DFT results

PET-MAD-S 1.6 (machine-learned potential) run on Mo3Te4 (R-3), -2% uniaxial strain along [0001] finished: V/N = 26 Å³ per atom [experimental value: unstrained Mo3Te4 (R-3): volume 24.94 Å³/atom (293 K, diffraction)]
LDA run on TiBa2GeO6 (P4/mmm) finished: V/N = 12 Å³ per atom
rVV10 run on Cd2Pb4Se5Te (P-3m1) finished: V/N = 29 Å³ per atom
r2SCAN run on In6AsN5 (P31m) finished: V/N = 17 Å³ per atom
WC run on NaCl-type YSe, under an applied pressure of 4.5 GPa finished: V/N = 22 Å³ per atom [experimental value: YSe (Fm-3m) at ambient pressure: volume 23.76 Å³/atom (diffraction)]
PET-MAD-S 1.6 (machine-learned potential) run on PtTiSi2 (Pmmm) (remark: doubtful: it relaxed to a cell whose proportions differ from the given one's by over 8%) finished: V/N = 14 Å³ per atom
r2SCAN run on NaAgGa2Se4 (I-42m) finished: V/N = 26 Å³ per atom
PBEsol run on NiCo2FeMn (Fmm2) finished: V/N = 11 Å³ per atom
PET-OMat-S (machine-learned potential) run on CrTi2CN2 (Fmm2), under an applied pressure of 8 GPa finished: V/N = 9 Å³ per atom
HSE06 run on MnTa2 (I4/mmm) finished: V/N = 16 Å³ per atom
PBEsol run on Fe4Mn (C2/m), under biaxial strain of +2.4% in the (001) plane finished: V/N = 11 Å³ per atom
vdW-DF-C09 run on IrSc2Mg (P4/mmm), under biaxial strain of +0.5% in the (110) plane finished: V/N = 20 Å³ per atom
PBEsol run on CsBH2F2 (Imm2) finished: V/N = 17 Å³ per atom
PBEsol run on Al6Rh2IrCo2Ru (Pmm2), Pmm2 ordering, 33% unlike pairs finished: V/N = 13 Å³ per atom
MACE-MPA-0 (machine-learned potential) run on AgGdS2 (R-3m) finished: V/N = 22 Å³ per atom [experimental value: AgGdS2 (P21): volume 22.65 Å³/atom (diffraction)]
r2SCAN+D3(BJ) run on CI4 (I-42m), +0.8% uniaxial strain along [110] finished: V/N = 38 Å³ per atom